Calculated properties

At the DFT (PBEsol) level, the orthorhombic SrCl2(100) surface (#58) (6.6 Å film) shows an IP of 7.54 eV.
At the WC level, a neutral F_i center in rhombohedral GaF3 (32-atom cell) shows a total spin magnetic moment of the cell of 1 Bohr magnetons and a largest local magnetic moment (spin contribution) of 0.667 Bohr magnetons.
At the PBE+D3(BJ) level, a neutral Al_Te center (4-fold site) in orthorhombic AlNaTe2 (#38) (36-atom cell) shows a mean density of states in a window of roughly ±0.4 eV centred on E_F of 0.386 states/eV per atom.
According to DFT (PBEsol), rhombohedral AlInS3 (#161) has a direction-averaged optical dielectric constant of 8.353 and a long-wavelength index of refraction (isotropic average) of 2.890.
According to HSE06@PBE, a freestanding sheet of monoclinic MoWTe4 (#8) (4 layers) has a calculated minimum direct band gap of 1.363 eV.
At the PBE+D3(BJ) level, a freestanding sheet of rhombohedral MoSeTe (#160) (3 layers) shows a ⟨d_NN⟩ of 2.595 Å, a thickness between the outermost atoms of 16.73 Å and an average layer spacing d_avg of 6.618 Å.
According to DFT (r2SCAN), a freestanding sheet of GeBi2Te4 (remark: doubtful) has an EA of 4.20 eV.
According to PBE+D3(BJ), monoclinic Sb2SeSTe (#6) has an average distance from Se to its 3 nearest neighbors of 2.881 Å and an average distance from S to its 3 nearest neighbors of 2.790 Å.
At the r²SCAN+rVV10 level, a neutral V_Cr center (site 2 of 3) in rhombohedral Cr2S3 (#148) (30-atom cell) (remark: doubtful: the moment doesn't fit the electron count, so bands are partly filled on this k-mesh) shows a total spin magnetic moment of the cell of 1.178 Bohr magnetons and a largest local magnetic moment (spin contribution) of 2.451 Bohr magnetons.
According to DFT (PBE), a neutral Mg-on-Hg antisite in MgHgS2 (R3m) (28-atom cell, from the pure elements) has an energy of formation of -2.64 eV.
According to DFT (PBE), LaRu2P2 (I4/mmm) has a formation energy per atom of -1.05 eV per atom.
According to DFT (LDA), the monoclinic Al3Y2As2(001) surface (#12) (14.0 Å film) (remark: doubtful: it includes the strain energy of another functional's geometry) has an E_surf of 0.80 J/m2.
At the PBE0@PBE level, the scheelite-type WPbO4(001) surface (11.9 Å film) shows an EA of 3.29 eV.
At the DFT (PBE) level, the monoclinic Al4GeO8(001) surface (#12) (7.6 Å film) shows an E_surf of 1.28 J/m2.
According to DFT (PBEsol), orthorhombic SrSi2 (#70) has a volume per atom of 22.2 Å³ per atom. Measurements on SrSi2 (P4332) find a volume of 23.04 Å³/atom (diffraction).
At the DFT (PBEsol) level, the cubic SrBa3(110) surface (#225) (6.8 Å film) shows a mean density of states in a window of roughly ±0.2 eV centred on E_F of 1.467 states/eV per atom.
At the DFT (PBE) level, the (11-20) surface of Hf2Zr2N3 (R3m) (6.4 Å film) shows an E_vac − E_F of 3.38 eV.
According to DFT (r2SCAN), a Pb_Ga center in cubic GaAlNb6 (#200) (1 in 4) has a cell length a of 5.193 Å, a mean dopant-site bond length (CN = 12) of 2.987 Å and a volumetric strain based on volume per atom of 1.543 %.
According to WC, a Zr_La center in tetragonal La (#139) (1 in 36) has a mean density of states in a window of roughly ±0.4 eV centred on E_F of 1.592 states/eV per atom.
At the DFT (LDA) level, a neutral Zn_Si center in kesterite-type ZnCu2SiSe4 (32-atom cell) shows a calculated maximum gap around the Fermi energy of 0.794 eV and a calculated ε(lowest unoccupied) − ε(highest occupied) of 0.000 eV. In the lab, undoped ZnCu2SiSe4 (orthorhombic, wurtzite-derived, Pmn21) shows a band gap of 2.2 eV.
According to DFT (PBE), the ferroelectric TaLiO3(11-20) surface (10.4 Å film) has a ⟨d_NN⟩ of 1.901 Å, a vertical distance between the film's topmost and bottommost nuclei of 9.816 Å and a closest atom–atom distance of 1.797 Å.
At the DFT (PBEsol) level, monoclinic Ag4Cs2Cl4IBr (#6) shows an isotropic aggregate V_S of 0.931 km s⁻¹ and an elastic Debye temperature θ_D of 98.77 K.
According to r²SCAN+D4, the rhombohedral InGaAsBi(11-20) surface (#160) (13.2 Å film) has a calculated energy gap of 0.48 eV.
At the PET-OMAD-S (machine-learned potential) level, orthorhombic In3P2As (#44) shows an elastic Debye temperature θ_D of 269.1 K.
At the DFT (PBEsol) level, a neutral V_Zn center (site 2 of 4) in 8H-ZnS (48-atom cell) (remark: doubtful: the moment doesn't fit the electron count, so bands are partly filled on this k-mesh) shows a total spin magnetic moment of the cell of 0.819 Bohr magnetons and a largest local magnetic moment (spin contribution) of 0.089 Bohr magnetons.
At the DFT (PBE) level, the rhombohedral AlInSe3(11-20) surface (#161) (13.3 Å film) shows an IP of 5.89 eV.
At the HSE06@PBE level, the zinc blende SiGe(110) surface (#216) (9.8 Å film, hydrogen-capped) shows a calculated energy gap of 1.67 eV. When Si0.5Ge0.5 (alloy, amorphous) is measured, the optical gap is 1.43 eV (film, hydrogenated a-Si,Ge:H, about 50 at.% Ge, magnetron sputtered, Tauc plot).
According to DFT (PBEsol), a neutral V_Al center (site 3 of 3) in monoclinic AlGaN2 (#8) (24-atom cell, from the pure elements) has an energy of formation of 9.35 eV.
At the DFT (LDA) level, the orthorhombic NiSi(001) surface (#59) (18.7 Å film) shows an E_vac − E_F of 4.75 eV. As measured, NiSi (Pnma) has a work function of 4.84 eV (approximate value).
At the DFT (PBE) level, a sheet of Ga2TeS shows a calculated energy gap of 1.49 eV.
According to PBE+D3(BJ), a freestanding sheet of tetragonal Sb2O2BrI (#99) (2 layers) has a hole effective mass m_h* harmonically averaged over directions of 0.470 m₀.
At the r²SCAN+D3(BJ) level, a Sb_Sn center in monoclinic SnTaS3Se (#6) (1 in 4) shows a mean density of states in a window of roughly ±0.4 eV centred on E_F of 0.273 states/eV per atom.